Calculations on BeP2O4F4 [I213, no. 199] with r²SCAN+rVV10 yield a volume of 17.7 Å³ per atom.

Calculations on SrHg3 [P63/mmc] with DFT-PBE yield a volume of 28.3 Å³ per atom.

With DFT-r2SCAN, we obtain for Ti5In3 [P4/mmm, no. 123] a volume of 18.8 Å³ per atom.

Calculations on Rb3RuO4 [P-1, no. 2] with DFT-r2SCAN yield a volume of 19.6 Å³ per atom.

With DFT-r2SCAN, we obtain for CsAgZnF5 [C2/c, no. 15] a volume of 16.6 Å³ per atom.

With DFT-r2SCAN, we obtain for RbAlSiS4 [I-4, no. 82] a volume of 27.4 Å³ per atom.

With DFT-r2SCAN, we obtain for Ti2In3 [P4/m, no. 83] a volume of 19.7 Å³ per atom.

With r²SCAN+rVV10, we obtain for LuNpSe4 [Pmma] a volume of 23.9 Å³ per atom.

Calculations on SrBiF6 [C222] with DFT-r2SCAN yield a volume of 15.0 Å³ per atom.

Calculations on Y3Bi4O8Cl5 [P4mm] with r²SCAN+rVV10 yield a volume of 17.1 Å³ per atom.

Calculations on Na2MgSe2 [C2/m, no. 12] with DFT-HSE06 yield a volume of 25.8 Å³ per atom.

Calculations on vimsite (calcium metaborate dihydrate) with r²SCAN+rVV10 yield a volume of 8.0 Å³ per atom. In experiments on CaB2O2(OH)4 (C2/c), the volume is 8.18 Å³/atom (diffraction).